{"compound": "strontium europium platinum oxide (Sr₂EuPtO₆)", "space_group": "#14", "method": "r²SCAN", "absolute value of the spin moment μ_S at the Eu site (SOC included) [μB]": 5.86, "absolute value of the spin moment μ_S at the Pt site (SOC included) [μB]": 0.24, "net spin magnetic moment including spin–orbit interaction [μB per formula unit]": 5.21}
{"compound": "C8H6ClN3O2S4", "space_group": "P-1", "method": "r²SCAN+rVV10", "computed direct-gap volume deformation potential a_V [eV]": 1.58, "modulus of hydrostatic compression [GPa]": 11.5}
{"compound": "Ca₂CuO₂Cl₂", "space_group": "#139", "method": "HSE06", "computed bandgap energy [eV]": 3.05, "lab value": "band gap = 2.0 eV (single crystal, 77 K, scanning tunnelling spectroscopy)"}
{"compound": "intermetallic NbV₂Rh", "space_group": "#40", "method": "r²SCAN", "atomic volume [A^3/atom]": 14.7}